At the r²SCAN+D3(BJ)-ATM level, SrCaSc4O8 (F-43m) shows a volume of 14 Å³ per atom.
At the PBEsol level, TaNbVW (F-43m) shows a volume of 16 Å³ per atom.
At the PBEsol level, La2TeS (R-3m) shows a volume of 28 Å³ per atom.
At the SevenNet-0 (machine-learned potential) level, LaCr2Si2C (P4/mmm) (+1% uniaxial strain along [001]) shows a volume of 15 Å³ per atom.
At the r2SCAN level, SrCoO6I (P312) shows a volume of 13 Å³ per atom.
At the PET-OMAD-S (machine-learned potential) level, Ca2AuBi (Fm-3m) shows a volume of 26 Å³ per atom.
At the optPBE-vdW level, Ca2Al2Se5 (P-3m1) shows a volume of 27 Å³ per atom.
According to SCAN+rVV10, CdIn2PbO6 (R3) has a volume of 13 Å³ per atom.
At the TM level, BaTi2N3 (Immm) shows a volume of 13 Å³ per atom.
According to r²SCAN+D3(BJ)-ATM, Ba2Ag2SeTeF2 (P4mm) (-1.5% biaxial strain in the (100) plane) has a volume of 23 Å³ per atom.
According to r2SCAN, Ni2TiAl (Fm-3m) has a volume of 12 Å³ per atom.
At the SG4 level, W2TaVC4 (R-3m) shows a volume of 10 Å³ per atom.
In the lab, CuHf2Sb3 (P-4m2) shows a volume of 22.03 Å³/atom (diffraction). According to PBEsol, CuHf2Sb3 (P-4m2) has a volume of 21 Å³ per atom.
At the r2SCAN level, V6RhSi (Pm-3) shows a volume of 13 Å³ per atom.
According to rVV10, Sr3CaCl8 (Pm-3m) has a volume of 28 Å³ per atom.
At the PBEsol level, Cs3AuF6 (P-1) (at 4 GPa) shows a volume of 20 Å³ per atom.
At the r²SCAN+D3(BJ) level, LuAuSTe (R-3m) shows a volume of 26 Å³ per atom.
According to MACE-MPA-0 (machine-learned potential), CdSnO3 (R3c) has a volume of 13 Å³ per atom.
According to r2SCAN, Y2ZrN3 (C2/m) has a volume of 14 Å³ per atom.
According to PET-OMAD-S (machine-learned potential), Ga6PAs5 (C222) has a volume of 22 Å³ per atom.
At the WC level, MgSnO3 (Cmcm) shows a volume of 11 Å³ per atom.
At the r2SCAN level, K3HCl2 (P-3m1) (-0.75% uniaxial strain along [11-20]) shows a volume of 29 Å³ per atom.
At the PET-OMAD-S (machine-learned potential) level, Ga7P2As4Sb (R3m) shows a volume of 23 Å³ per atom.
According to TM, Ba2P (Fm-3m) has a volume of 37 Å³ per atom.